## magnesium scandium boride (MgScB4) in Pmma, (2,2) superlattice
r²SCAN+D3(BJ) results
density of states within about 0.4 eV of the Fermi level: 0.162 states/eV per atom

## NOIF4 in I4cm, at 3 GPa
vdW-DF-cx results
lowest optical phonon at the zone centre (negative if imaginary): 53.98 cm⁻¹

## cobalt iodide (CoI3) in R-3, at 4.5 GPa
rVV10 results
remark: without LO-TO splitting
highest zone-center phonon: 235 cm⁻¹

## Y3AlO in Pm-3m
DFT-r2SCAN results
density of states within about 0.2 eV of the Fermi level: 0.579 states/eV per atom
Drude plasma energy (mean over directions): 3.988 eV
resistivity times mean free path, ρλ (mean over directions): 14.90 10⁻¹⁶ Ω m²

## cesium potassium lithium telluride (CsKLi2Te2) in P4mm
TASK results
electron effective mass: 0.62 electron masses

## strontium pyrotantalate in Cmcm, at 15 GPa
DFT-PBEsol results
remark: without LO-TO splitting
highest zone-center phonon: 954 cm⁻¹

## discandium trisulfide in Fddd
vdW-DF3-opt2 results
remark: doubtful: it includes the strain energy of another functional's geometry
formation energy: -2.13 eV per atom
experimental value: formation enthalpy -1171.5 kJ/mol (298 K)

## intermetallic MgMoCu2 in P4/mmm
WC results
density of states within about 0.2 eV of the Fermi level: 0.466 states/eV per atom
mean Fermi velocity: 5.434 10⁵ m/s

## intermetallic IrPt4 in I4/m, uniaxial strain ∥ [110]: -1%
DFT-PBEsol results
theoretical band gap: 0.00 eV

## AgBPbO4 in I-4
MACE-MPA-0 (machine-learned potential) results
volume: 14.6 Å³ per atom

## BiSbTe in C2/m, at 1 GPa
rMGGAC results
density of states within about 0.2 eV of the Fermi level: 0.077 states/eV per atom

## silver indium iodide (AgInI4) in I-4
DFT-r2SCAN results
formation energy: -0.70 eV per atom

## B5PAsSb3 in R3m, (10-10) biaxial strain, ε = -1.5%
DFT-r2SCAN results
energy relative to the unstrained cell: 6.916 meV/atom
mean in-plane stress, positive in tension: -4.764 GPa

## intermetallic W5Cu in P4/mmm
DFT-HSE06 results
remark: doubtful: it includes the strain energy of another functional's geometry
formation energy: 0.28 eV per atom

## intermetallic PtNi5 in P-6m2, (0001) biaxial strain, ε = +1.5%
HSEsol results
remark: doubtful
energy relative to the unstrained cell: 5.502 meV/atom
mean in-plane stress, positive in tension: 5.394 GPa

## intermetallic Y3Zn2 in Cmmm
DFT-HSE06 results
formation energy: -0.24 eV per atom

## Sr2ScTaO6 in P4/mmm
SOGGA results
lowest optical phonon at the zone centre (negative if imaginary): -137.6 cm⁻¹
mean electronic relative permittivity: 4.831
long-wavelength refractive index (mean over directions): 2.198
birefringence (extraordinary less ordinary index): 0.017

## cobalt silicide (Co2Si3) in P-3m1
DFT-r2SCAN results
volume: 11.6 Å³ per atom

## intermetallic InSc in P4/mmm
DFT-PBEsol results
elastic Debye temperature: 304.0 K

## wurtzite cadmium monosulfide in P6_3mc, uniaxial strain ∥ [1-100]: -0.75%
DFT (LDA) results
remark: without LO-TO splitting
highest zone-center phonon: 313 cm⁻¹
experimental value: CdS (F-43m): highest zone-centre phonon 246 cm⁻¹ (film, 4.1 nm, 100 K, in situ resonant Raman)

## intermetallic Sr2Sn in Fm-3m
AK13 results
remark: doubtful
hole mass (harmonic mean over directions): 0.996 m_e

## Al5As2Bi3 in R3m
DFT-PBEsol results
lowest optical phonon at the zone centre (negative if imaginary): 26.70 cm⁻¹

## CsIF2 in P6_3/mmc
PET-MAD-S 1.6 (machine-learned potential) results
formation energy: -2.10 eV per atom

## intermetallic Ni3In in Pm-3m, uniaxial strain ∥ [001]: -1.2%
DFT-HSE06 results
volume: 12.9 Å³ per atom